First-principles data

| compound | symmetry | case | theory | computed band gap [eV] | observed |
|---|---|---|---|---|---|
| tetragonal SnGe4 | I4_1/a | (101)-oriented surface, 9.9 Å film, hydrogen-capped | PBEsol+D3(BJ) | 0.89 | - |
| hexagonal Al3RuNb2 | P6_3/mmc | - | LDA (VWN) | 0.00 | - |
| Ta2Te3 | P21/m | - | HSE06+D3(BJ) | 0.00 | - |
| Ti4IrCo | P4/mmm | - | BLYP | 0.00 | - |
| orthorhombic AlAg2Au5 | Pbam | - | hybrid DFT (HSE06) | 0.00 | - |
| hexagonal Al3PdMg3Ge2 | P-62m | (10-10)-oriented surface, 5.8 Å film | hybrid DFT (HSE06) | 0.00 | - |
| PdAu2Zn6 | C2/m | (100) surface, 8.3 Å film | DFT (r2SCAN) | 0.00 | - |
| monoclinic Cu3Ni2Y2 | C2/m | (100)-oriented surface, 13.2 Å film | hybrid DFT (HSE06) | 0.00 | - |
| B20 CoGe | - | - | SG4 | 0.00 | band gap 0 eV (metallic, no gap) |
| trigonal In6PtSr2 | P-3m1 | (10-10)-oriented surface, 11.4 Å film | hybrid DFT (HSE06) | 0.00 | - |
| monoclinic ZrMgK2SeS3 | Pm | - | GW (G₀W₀@r2SCAN) | 2.38 | - |
| Zr2CuGe4 | Cmcm | (001) surface, 9.4 Å film | DFT (PBEsol) | 0.00 | - |